First-principles data

PBEsol gives LuBaNa3Se4 [P-43m] (uniaxially strained by +1% along [001]) a density of 3.939 g/cm³, a mean NN distance of 2.817 Å, a smallest first-neighbour distance of selenium of 2.689 Å, a largest Se–ligand distance in the first coordination shell of 3.069 Å and an average strain perpendicular to the loading direction of -0.367 %.

PBEsol predicts that In2Ga3AlAs6 [Cm] has a density of 5.171 g/cm³, a mean NN distance of 2.481 Å, a unit cell dimension a of 15.22 Å, a lattice constant b of 4.092 Å, a unit-cell edge length c of 9.814 Å and an angle β between the conventional lattice vectors a and c of 105.8 °.

PBEsol predicts that cinnabar-phase mercury selenide [P3_121] has a density of 10.10 g/cm³, a mean NN distance of 2.772 Å, a unit cell dimension a of 4.021 Å, a unit-cell edge length c of 9.851 Å and a ⟨d⟩ from the Se site to its 6 NNs of 2.846 Å. When HgSe (sphalerite, F-43m) is measured, the density is 8.25 g/cm³.

PBEsol predicts that ordered SnZr0.5Ti0.5O3 [P4mm] has a density of 5.866 g/cm³, a mean NN distance of 2.025 Å, a unit cell dimension a of 3.924 Å, a unit-cell edge length c of 8.686 Å and a ⟨d⟩ from the Sn site to its 4 NNs of 2.391 Å.

rev-vdW-DF2 predicts that NiPt3S4 [R3m] has a density of 9.436 g/cm³, a mean NN distance of 2.293 Å, a unit cell dimension a of 3.559 Å, a unit-cell edge length c of 37.17 Å and a ⟨d⟩ from the S site to its 3 NNs of 2.293 Å.

PBEsol gives Cu3CeBa2O7 [Pmmm] a density of 6.888 g/cm³, a mean NN distance of 2.093 Å, a unit cell dimension a of 3.835 Å, a lattice constant b of 3.923 Å, a unit-cell edge length c of 11.50 Å and a ⟨d⟩ from the Ce site to its 8 NNs of 2.386 Å.

PBEsol predicts that LiBr [F-43m] has a density of 2.897 g/cm³, a mean NN distance of 2.529 Å, a unit cell dimension a of 5.839 Å and a ⟨d⟩ from the Li site to its 4 NNs of 2.529 Å. In the lab, LiBr (Fm-3m) shows a density of 3.47 g/cm³ (single crystal, 298 K).

PBEsol predicts that AlIn7N3Sb5 [P3m1] has a density of 5.919 g/cm³, a mean NN distance of 2.427 Å, a unit cell dimension a of 4.168 Å, a unit-cell edge length c of 27.63 Å and a ⟨d⟩ from the N site to its 4 NNs of 2.325 Å.

PBEsol gives SrGa2 (strontium digallide) [P6/mmm] a density of 4.964 g/cm³, a mean NN distance of 2.806 Å, a unit cell dimension a of 4.324 Å, a unit-cell edge length c of 4.690 Å and a ⟨d⟩ from the Sr site to its 12 NNs of 3.425 Å. Measurements on SrGa2 (P6/mmm) find a = 4.344, c = 4.732 Å (AlB2 type).

PBE predicts that LaScO3 [P-3m1] has a density of 5.506 g/cm³, a mean NN distance of 2.238 Å, a unit cell dimension a of 3.713 Å, a unit-cell edge length c of 11.71 Å and a ⟨d⟩ from the Sc site to its 4 NNs of 2.156 Å. Experiment gives LaScO3 (perovskite, Pnma) a density of 5.786 g/cm³ (from unit-cell volume).

PBE gives ordered Zn0.25Cd0.75S [Amm2] (Ima2-type ordering) a density of 4.492 g/cm³, a mean NN distance of 2.464 Å, a unit cell dimension a of 4.097 Å, a lattice constant b of 8.221 Å and a unit-cell edge length c of 11.65 Å.

PBEsol predicts that ordered HgSe0.5Te0.5 [P-4m2] has a density of 7.949 g/cm³, a mean NN distance of 2.716 Å, a unit cell dimension a of 4.484 Å, a unit-cell edge length c of 6.314 Å and a ⟨d⟩ from the Hg site to its 4 NNs of 2.743 Å.

PBEsol gives AuPdCoFe [Pmmm] a density of 12.71 g/cm³, a mean NN distance of 2.673 Å, a unit cell dimension a of 3.749 Å, a lattice constant b of 3.812 Å, a unit-cell edge length c of 3.824 Å and a ⟨d⟩ from the Au site to its 12 NNs of 2.683 Å.

PBE+D3(BJ) gives HfWS2Se2 [P3m1] a density of 7.884 g/cm³, a mean NN distance of 2.521 Å, a unit cell dimension a of 3.386 Å, a unit-cell edge length c of 12.39 Å and a ⟨d⟩ from the Hf site to its 6 NNs of 2.577 Å.

PBE predicts that Pd5SiSn [R3m] (P = 12 GPa) has a density of 10.71 g/cm³, a mean NN distance of 2.514 Å, a smallest first-neighbour distance of silicon of 2.319 Å, a largest Si–ligand distance in the first coordination shell of 2.771 Å and a ΔV/V of -10.69 %.

PBEsol gives CsKH2 [R-3m] a density of 2.777 g/cm³, a mean NN distance of 2.914 Å, a unit cell dimension a of 4.163 Å, a unit-cell edge length c of 20.80 Å and a ⟨d⟩ from the K site to its 6 NNs of 2.861 Å.

PBEsol gives Cu2CaGe2 [I4/mmm] a density of 6.121 g/cm³, a mean NN distance of 2.565 Å, a unit cell dimension a of 4.098 Å, a unit-cell edge length c of 10.09 Å and a ⟨d⟩ from the Ca site to its 16 NNs of 3.201 Å. In experiments on Cu2CaGe2 (I4/mmm), a = 4.14, c = 10.23 Å.

PBE predicts that ordered Ta0.4Nb0.6C [R-3m] has a density of 10.35 g/cm³, a mean NN distance of 2.233 Å, a unit cell dimension a of 3.167 Å, a unit-cell edge length c of 38.81 Å and a ⟨d⟩ from the C site to its 6 NNs of 2.240 Å.

PBE predicts that TiCoPt3Si10 [R3m] has a density of 6.829 g/cm³, a mean NN distance of 2.426 Å, a unit cell dimension a of 3.885 Å, a unit-cell edge length c of 54.29 Å and a ⟨d⟩ from the Pt site to its 8 NNs of 2.502 Å.

PBEsol gives ordered Hf0.25Zr0.75Si [Pmmn] a density of 6.681 g/cm³, a mean NN distance of 2.712 Å, a unit cell dimension a of 3.877 Å, a lattice constant b of 7.566 Å, a unit-cell edge length c of 9.567 Å and an average Zr-site bond length (first coordination sphere) of 2.942 Å.

PBEsol predicts that AgRe4 [I4/mmm] has a density of 18.90 g/cm³, a mean NN distance of 2.704 Å, a unit cell dimension a of 2.746 Å, a unit-cell edge length c of 19.86 Å and a ⟨d⟩ from the Re site to its 14 NNs of 2.906 Å.

PBEsol gives Mo2K3O7Cl [P6_3/mmc] a density of 3.213 g/cm³, a mean NN distance of 2.120 Å, a unit cell dimension a of 5.931 Å, a unit-cell edge length c of 15.49 Å and a ⟨d⟩ from the Cl site to its 26 NNs of 3.714 Å.

PBEsol predicts that NaBiTi2O6 [I-42m] has a density of 6.223 g/cm³, a mean NN distance of 2.051 Å, a unit cell dimension a of 5.378 Å, a unit-cell edge length c of 7.818 Å and a ⟨d⟩ from the Bi site to its 8 NNs of 2.542 Å. Experimentally, Na0.5Bi0.5TiO3 (alloy, rhombohedral perovskite, R3c) has a density of 6.01 g/cm³ (ceramic, X-ray density, powder XRD Rietveld).

PBEsol predicts that Zr2HfSiS8 [Pmm2] has a density of 4.763 g/cm³, a mean NN distance of 2.530 Å, a unit cell dimension a of 4.582 Å, a lattice constant b of 6.148 Å, a unit-cell edge length c of 7.988 Å and a ⟨d⟩ from the Si site to its 8 NNs of 2.584 Å.